Calculated properties

crystal; space group; system; functional; remark; result; experimental value
MoPd3Te2Se6; P1; -; DFT-PBEsol; -; computed band gap 0.0 eV; -
Sc8In2AlGa; Imm2; +1.5% biaxial strain in the (100) plane; DFT-r2SCAN; -; "longest distance from Al to its first shell of neighbours 3.261 Å; strain normal to the (100) plane -1.080 %"; -
HgIn4Sb4Se; R3m; +0.8% [11-20] uniaxial strain; DFT-r2SCAN; -; mean transverse strain -0.239 %; -
GaAl2P3; P3m1; +0.8% uniaxial strain along [0001]; DFT-r2SCAN; -; mean transverse strain -0.153 %; -
Cu3PSe4; Pmn21; +3% [100] uniaxial strain; GW (G0W0@r2SCAN); doubtful: the result may owe much to the strain of another method's geometry; computed band gap 0.6 eV; unstrained Cu3PSe4 (Pmn21): band gap = 1.35 eV (optical band gap)
TiCoSn; P-62m; -; DFT-PBEsol; -; computed band gap 0.0 eV; -
Mg8TiSi3O16; Pm; -; DFT-HSE06; -; computed band gap 6.5 eV; -
TiNb11; Cmmm; -3% uniaxial strain along [100], other dimensions held; DFT-r2SCAN; -; "mean distance to the nearest neighbour 2.798 Å; longest distance from Nb to its first shell of neighbours 2.887 Å"; -
GaAlBAs2P; P1; P1 site ordering, fraction of unlike pairs = 56%; DFT-HSE06; -; computed band gap 1.3 eV; -
FeB; Cmcm; +1.5% [010] uniaxial strain, lateral dimensions fixed; DFT (LDA); -; "density of states within about 0.2 eV of the Fermi level 0.862 states/eV per atom; mean Fermi velocity 2.371 10⁵ m/s; spin polarisation near the Fermi level -54.90 %; largest spin moment on one atom 1.150 μB; magnetocrystalline anisotropy (positive for an easy axis) 0.029 meV/atom; magnetocrystalline anisotropy per volume (positive for an easy axis) 0.581 MJ/m³"; unstrained FeB (Pnma): ordered moment = 1.1 μB (for Fe, 4 K, magnetisation), magnetic anisotropy constant = 0.4 MJ/m³ (an effective constant for the orthorhombic crystal, at room temperature)
PdPt2NiGe2; P3m1; -1.5% [1-100] uniaxial strain; DFT-r2SCAN; -; "density of states within about 0.2 eV of the Fermi level 0.349 states/eV per atom; energy relative to the unstrained cell 1.300 meV/atom; uniaxial stress, positive in tension -2.071 GPa"; -
HfZr2PtAu2Al3; Amm2; (001) plane strained biaxially by -4.5%; OFR2; -; "reflectance at 589 nm 52.98 %; refractive index at 589 nm 3.513; extinction coefficient at 589 nm 3.085; refractive index at 193 nm 1.865; extinction coefficient at 193 nm 2.159"; -